{"formula": "Hf6Zr2CN7", "sg": "Pmmm", "case": "neutral Hf vacancy (site 1 of 4), 32-atom cell", "xc": "AM05", "density of states N(E) averaged over approximately E_F ± 0.4 eV [states/eV per atom]": 0.251}
{"formula": "MoCu₄SO₁₀", "sg": "Cm", "xc": "DFT (PBEsol)", "density of states N(E) averaged over approximately E_F ± 0.4 eV [states/eV per atom]": 0.415, "E_mix (ref. Cu₂MoO₅ and Cu₂SO₅, both C2/m) [meV per atom]": 8.113}
{"formula": "Ag₃PdLa₄", "sg": "P4/mmm", "xc": "r2SCAN meta-GGA", "unit cell dimension a [Å]": 3.765, "lattice parameter c [Å]": 15.21}
{"formula": "YLaSeS", "sg": "R3m", "xc": "r2SCAN meta-GGA", "density of states N(E) averaged over approximately E_F ± 0.2 eV [states/eV per atom]": 0.418, "⟨v_F⟩ [10⁵ m/s]": 4.834}
{"formula": "Rb2PdH2", "sg": "I4/mmm", "case": "(001) surface, 12.7 Å film", "xc": "AM05", "CBM depth below vacuum [eV]": 0.35}
{"formula": "HgS", "sg": "Pmmn", "measured": "HgS (F-43m): volume = 25.05 Å³/atom (diffraction)", "xc": "DFT (PBEsol)", "atomic volume [A^3/atom]": 28.0}
{"formula": "Y₆As₂PS₃", "sg": "P1̄", "case": "C substitutional on S (site 2 of 2), 1 out of 9", "xc": "DFT (PBEsol)", "density of states N(E) averaged over approximately E_F ± 0.4 eV [states/eV per atom]": 0.263}
{"formula": "CdMgSeTe", "sg": "Cc", "case": "(0 1 0) facet, 13.2 Å thin film", "xc": "DFT-LDA", "ionization potential [eV]": 5.85}
{"formula": "cubic Laves phase Co₂Nb", "case": "Hf substitutional on Nb, 1 out of 8", "xc": "MS-B86bl", "spin polarization near the Fermi level [%]": 9.78, "maximum spin magnetic moment on a single atom [μB]": 1.324}
{"formula": "GaAlRh₂Ir₂Ca₄", "sg": "C2", "xc": "r2SCAN meta-GGA", "transverse wave speed c_T in a polycrystalline solid [km s⁻¹]": 2.394, "Debye temperature derived from elastic moduli [K]": 292.0}
{"formula": "In₃As₂Sb", "sg": "P3̄m1", "xc": "MS-PBEl", "density of states N(E) averaged over approximately E_F ± 0.4 eV [states/eV per atom]": 0.475}
{"formula": "Nb₂Fe₂O₇", "sg": "C2/m", "case": "(0 1 0) facet, 8.1 Å thin film", "xc": "r2SCAN meta-GGA", "calculated E_gap [eV]": 0.80}